Computed values

Compound; Space group; System; Method; Remark; RI; Optical birefringence; observed
clinopyroxene calcium magnesium metasilicate; -; -; BLYP; of the electrons alone, at long wavelengths; 1.71; 0.0406; refractive index = 1.67 (diopside, at 589 nm, anisotropic crystal), size of the birefringence = 0.031 (diopside, at 589 nm)
tetragonal strontium molybdate; -; -; PBE+D3; of the electrons alone, at long wavelengths; 1.91; 0.00367; refractive index = 1.91 (at 589 nm)
monoclinic lanthanum dititanate; -; -; HSE06+D3; of the electrons alone, at long wavelengths; 2.19; 0.0885; -
trigonal selenium; P3_221; -; B3LYP; "it relaxed far from the starting structure; of the electrons alone, at long wavelengths"; 2.04; 0.869; refractive index = 2.5 (hexagonal, in the basal plane, absorption-edge study), size of the birefringence = 1.04 (trigonal)
rock-salt calcium sulfide; -; geometry optimized at the r²SCAN-D4 level; r2SCAN; of the electrons alone, at long wavelengths; 2.15; 0.000; -
perovskite neodymium scandate; -; -; r2SCANh; of the electrons alone, at long wavelengths; 2.08; 0.0518; NdScO3 (Pnma): refractive index = 2.15 (film, ellipsometry at 400 nm)
lithium gallate (LiGaO2); Pna2_1; using the r²SCAN-relaxed structure; r2SCAN with independent particles and r2SCAN's gap, at long wavelengths; -; 1.78; 0.0132; refractive index = 1.7589 (single crystal, at 620 nm, middle principal value)
orthorhombic iodine; Cmce; -; RPBE; "it relaxed far from the starting structure; of the electrons alone, at long wavelengths"; 2.37; 1.75; refractive index = 3.34 (at 1800 nm)
α-bismuth triborate; -; -; HSEsol; of the electrons alone, at long wavelengths; 1.78; 0.159; refractive index = 1.8111 (at 589 nm, middle principal value)
Gd211 (BaGd2CuO5); Pnma; -; revPBE+D3; of the electrons alone, at long wavelengths; 2.59; 0.481; -
Sr2YTaO6; P21/c; -; HSEsol; of the electrons alone, at long wavelengths; 1.97; 0.00955; -
TlCl; Pm-3m; on the r2SCAN+rVV10 structure; HSE06; on the structure from r²SCAN+rVV10, of the electrons alone, at long wavelengths; 2.23; 0.000; refractive index = 2.247 (cubic, at 589 nm)